First-principles data

| Formula | Symmetry | System | Functional | Remark | Result | observed |
|---|---|---|---|---|---|---|
| Mg3Ca4 | R-3 | neutral Ca self-interstitial, 28-atom cell | DFT (LDA) | - | average DOS within approximately ±0.4 eV of the Fermi level 0.869 states/eV per atom | - |
| (110)-oriented Ni2Fe surface | I4/mmm | 7.0 Å film | DFT-PBEsol | - | magnetic moment per atom 1.34 μB/atom | - |
| orthorhombic FeSi2 | - | Be substituting for Si (site 2 of 2), 1 in 16 | r2SCAN+rVV10 | doubtful: it includes the strain energy of another functional's geometry | substitutional energy 1.32 eV | - |
| In4Al3P5Sb2 | Cm | neutral In vacancy (site 3 of 4), 42-atom cell | DFT-PBEsol | doubtful | total magnetic moment per cell 0.361 μB; maximum local spin moment 0.043 μB | - |
| Ti3ZrO8 | Pm | - | DFT-r2SCAN | - | Ti–neighbour distance averaged over the 6 closest atoms 1.980 Å; Zr–neighbour distance averaged over the 6 closest atoms 2.088 Å | - |
| (110)-oriented RhLaGe surface | C2/m | 8.2 Å film | DFT (LDA) | - | calculated E_gap 0.00 eV | - |
| (10-10)-oriented Cu4Hf3Si2 surface | P-62m | 5.4 Å film | r2SCAN+SOC | - | work function 3.56 eV | - |
| TiCoNi4Al4 | Cm | (010) surface, 4.1 Å film | DFT-HSE06 | doubtful: it includes the strain energy of another functional's geometry | surface energy per unit area 1.88 J/m^2 | - |
| (100)-oriented In4CuPd surface | I422 | 13.2 Å film | DFT-PBEsol | - | work function 4.15 eV | - |
| V3MgO4F4 | Pm | neutral O vacancy (site 3 of 4), 24-atom cell | DFT-PBEsol | - | reflectance R at λ = 589 nm 15.31 %; refractive index at 589 nm 1.653; optical extinction coefficient at a wavelength of 589 nm 0.877; refractive index at 193 nm 1.986; optical extinction coefficient at a wavelength of 193 nm 0.757 | - |
| Zn2CaCs2SeS3 | Cm | - | DFT-PBEsol | - | average electron effective mass 0.27 m₀ | - |
| NbTaP2 | C2 | - | PET-MAD-S 1.6+D3(BJ) (machine-learned potential) | - | Voigt–Reuss–Hill shear modulus 102.6 GPa; aggregate Young's modulus Y (VRH) 256.6 GPa; ν (Hill average) 0.251 | - |
| Bi2SSeI2 | Pm | sheet, 1 layer | HSE06+D3 | - | calculated smallest direct gap 2.797 eV; m_h* (harmonic average over directions) 0.856 m₀ | - |
| RuP3 | P-1 | (001) surface, 3.6 Å film | SOGGA | doubtful: it includes the strain energy of another functional's geometry | surface energy per unit area 1.61 J/m^2 | - |
| (010)-oriented Al3NiRh2Zr2Hf surface | Amm2 | 18.2 Å film | WC | - | work function 3.45 eV | - |
| AuSrBa4 | P21/m | Ga substituting for Au, 1 in 4 | DFT-r2SCAN | doubtful: the cells may be in different spin or electronic states, so their differences needn't come from the stated change | relative change in volume per atom 0.236 % | - |
| NiTi2 | - | (101) film, about 14 Å thick ({310} on the underlying cubic axes) | DFT-PBEsol | - | average DOS within approximately ±0.2 eV of the Fermi level 0.972 states/eV per atom | - |
| (101)-oriented Nb5Te4 surface | I4/m | 3.4 Å film | DFT (LDA) | - | calculated E_gap 0.00 eV | - |
| MnAlSi | I4mm | (110) surface, 4.2 Å film | DFT-r2SCAN | - | magnetic moment per atom 0.67 μB/atom | - |
| SnSr2O4 | P42/ncm | Hf substituting for Sn, 1 in 4 | HISS | - | calculated largest energy gap near the Fermi level 5.741 eV; calculated energy gap between occupied and unoccupied states 5.741 eV | undoped SnSr2O4 (Cmce): optical gap = 4.6 eV (roughly, at an unstated temperature, by optical absorption) |
| Co2Pt2SiGe | P4mm | - | AM05 | - | average DOS within approximately ±0.4 eV of the Fermi level 0.978 states/eV per atom; spin polarization near E_F -27.14 %; maximum local spin moment 0.352 μB | - |
| Ga2Co3Fe3 | Pmmm | - | MACE-MPA-0 (machine-learned potential) | - | formation energy per atom -0.15 eV per atom | - |
| NbTe4 | C2/c | Cu substituting for Nb, 1 in 6 | DFT (LDA) | doubtful: it includes the strain energy of another functional's geometry | substitutional energy 3.02 eV | - |
| Sb2Se2Te | R3m | Fe substituting for Sb (next to 3 Se and 3 Te), 1 in 14 | SevenNet-0 (machine-learned potential) | doubtful: it includes the strain energy of another functional's geometry | substitutional energy 0.84 eV | - |
| hcp Ru | - | substitutional Hf dopant, 1 in 36 | DFT-r2SCAN | - | average DOS within approximately ±0.4 eV of the Fermi level 0.808 states/eV per atom | - |
| (100)-oriented RhFe5 surface | C2/m | 4.3 Å film | DFT-PBEsol | - | surface energy per unit area 2.87 J/m^2 | - |
| IrNiCu4 | P4/mmm | (110) surface, 9.2 Å film | BEEF-vdW | - | work function 5.15 eV | - |
| (101)-oriented GaZn4Ca5 surface | P4/mmm | 14.2 Å film | SG4 | - | work function 3.12 eV | - |
| Al2Ga2BAs5 | R3m | Sn substituting for Al (site 2 of 2), 1 in 8 | DFT-r2SCAN | - | lattice parameter a 3.923 Å; lattice parameter c 48.13 Å; avg. dopant–NN distance (4 neighbors) 2.591 Å; relative change in volume per atom 1.557 % | - |
| (10-10)-oriented InPdBa surface | P-62m | 6.7 Å film | DFT-PBEsol | - | work function 2.33 eV | - |
| Cu2Zr2GeSiP2 | P-4m2 | - | HISS | - | average DOS within approximately ±0.4 eV of the Fermi level 0.101 states/eV per atom | - |
| (101)-oriented Hf5Te4 surface | I4/m | 7.0 Å film | DFT-r2SCAN | - | average DOS within approximately ±0.2 eV of the Fermi level 0.691 states/eV per atom | - |